tetragonal LaC2: theory against experiment

Formation energy. Calculations give -0.322 eV/atom with r²SCAN, -0.162 eV/atom with revPBE, -0.299 eV/atom with BLYP, -0.197 eV/atom with HSEsol, -0.334 eV/atom with r2SCAN0, 0.052 eV/atom with PET-OMAD-S (machine-learned potential), -0.037 eV/atom with LDA, -0.173 eV/atom with PET-OMat (a learned potential that was trained on PBE), at its own relaxed structure and not DFT's, -0.142 eV/atom with PBEsol, -0.34 eV/atom with PET-OMATPES (a learned potential that was trained on r2SCAN), at its own relaxed structure and not DFT's, -0.223 eV/atom with PBE0, -0.247 eV/atom with PBE, -0.249 eV/atom with rVV10 and -0.332 eV/atom with B3LYP. Measurements give -17 kcal/mol, or -0.246 eV/atom (formation enthalpy, 298 K).

Band gap. Calculations give 0.00 eV with RPBE, 0.00 eV with LDA+U, 0.00 eV with HSE06, 0.00 eV with PBE, 0.00 eV with SCAN, 0.00 eV with r²SCAN, 0.00 eV with AM05+SOC, 0.00 eV with LDA, 0.00 eV with HISS, 0.00 eV with PW91, 0.00 eV with r2SCAN+D3(BJ), 0.00 eV with r2SCAN+SOC, 0.00 eV with optB88-vdW and 0.00 eV with PBEsol. Measurements give 0 eV (a metal, no gap).

Density. Calculations give 5.275 g/cm³ with PBE, 5.476 g/cm³ with PBEsol, 5.37 g/cm³ with rev-vdW-DF2, 5.26 g/cm³ with r²SCAN and 5.32 g/cm³ with r2SCAN+rVV10. In the lab it is 5290 kg/m³, or 5.29 g/cm³ (CaC2 type) and 5.35 g/cm³ (α, tetragonal, X-ray).